Simulation summary

MnFe6Pt2Ni [P4mm], Co atom occupying a Fe lattice site (Co_Fe) (next to 8 Fe and 4 Ni), 8.33% Co by GGA-PBEsol -> a 2.656 Å, c 16.80 Å, average distance from the dopant site to its 12 nearest neighbors 2.502 Å, ΔV/V (per-atom volumes) -0.362 %
B1 columbium carbide, Bi atom occupying a Nb lattice site (Bi_Nb), 1 in 16 by r²SCAN -> substitution energy 7.44 eV
(pentafluorophenyl)silver(I) [Cmcm], B atom occupying a C lattice site (B_C) (site 1 of 4), 8.33% B by HSE06+D3 -> computed maximum gap around the Fermi energy 2.068 eV, computed energy gap between occupied and unoccupied states 1.144 eV, largest local spin magnetic moment μ_spin 0.196 μ_B
α-GeSe [Pnma], Fe substituting for Ge, 1 in 16 by evGW0@r²SCAN -> computed maximum gap around the Fermi energy 1.280 eV, computed energy gap between occupied and unoccupied states 1.280 eV [expt.: undoped GeSe (Pnma): band gap = 1.13 eV (single crystal, room-temperature absorption)]
In6AlAs5Sb2 [P1], neutral interstitial Cu atom (Cu_i), 28-atom cell by r²SCAN -> computed energy gap between occupied and unoccupied states 0.000 eV
Ga2Al2P3Sb [Amm2], As substituting for Sb, 1 in 4 by r²SCAN -> computed maximum gap around the Fermi energy 0.833 eV, computed energy gap between occupied and unoccupied states 0.833 eV
ZrTiTe4 [P2/m], neutral interstitial N atom (N_i), 48-atom cell by vdW-DF -> average DOS within approximately ±0.4 eV of the Fermi level 0.386 states/eV per atom
BaAlGeF [P4/nmm], neutral F vacancy (V_F), 32-atom cell, from the pure elements by r²SCAN -> energy of formation 5.87 eV